DFT results

Ga2Ti6N (P4/mmm); r2SCAN; enthalpy of formation -0.8 eV per atom
lithium borocarbide (LiBC) (P63/mmc); optB86b-vdW; enthalpy of formation -0.4 eV per atom
Hf7Ba2O16 (R-3); HSE06; enthalpy of formation -3.5 eV per atom
tetra-auricupride (AuCu); r2SCAN; enthalpy of formation -0.1 eV per atom [measured: formation enthalpy -18 kJ/mol (at 320 K, by liquid tin solution calorimetry)]
GaIn2BiS6 (P21/m); r²SCAN+rVV10; enthalpy of formation -0.7 eV per atom
Sn2Ag2Ba (I4/mmm); r2SCAN; enthalpy of formation -0.4 eV per atom
AlInCu2Se2S2 (P1); HSE06; enthalpy of formation -0.8 eV per atom
Na2CN2 (I4/mmm); r2SCAN; enthalpy of formation -0.5 eV per atom
TiBa2OF6 (C2/m); r²SCAN+U+rVV10; enthalpy of formation -3.9 eV per atom
germanium disulfide (GeS2) (R-3m); r²SCAN+rVV10; enthalpy of formation -0.3 eV per atom [measured: GeS2 (phase not stated): formation enthalpy -125.4 kJ/mol (298 K)]
MnW3B4 (Pmm2); r2SCAN; enthalpy of formation -0.4 eV per atom
MoFeLiO4Cl (P21/m); r²SCAN+U; enthalpy of formation -1.9 eV per atom
SnPt2Tb (P63/mmc); r2SCAN; enthalpy of formation -1.1 eV per atom
Bi2InSe4 (R-3m); r²SCAN+rVV10; enthalpy of formation -0.4 eV per atom
SnPtLa (P-62m); r2SCAN; enthalpy of formation -1.2 eV per atom
GaInO2 (R-3m); r²SCANh; enthalpy of formation -1.7 eV per atom
Ba8In8O19 (Cm); r²SCANh; enthalpy of formation -2.3 eV per atom
Ru7Lu4Ge6 (Im-3m); r2SCAN; enthalpy of formation -0.6 eV per atom
Pd12Cu6Sb (R-3); r²SCAN+rVV10; enthalpy of formation -0.1 eV per atom
NiHgF6 (R-3); r²SCAN+U; enthalpy of formation -1.6 eV per atom
monoclinic trinickel tetraselenide; r2SCAN; enthalpy of formation -0.3 eV per atom
Zn4Y3Si4 (Immm); r2SCAN; enthalpy of formation -0.6 eV per atom
BiCa2K3O6 (C2/m); r2SCAN; enthalpy of formation -2.1 eV per atom
Ru2Mg3 (P4132); r2SCAN; enthalpy of formation -0.1 eV per atom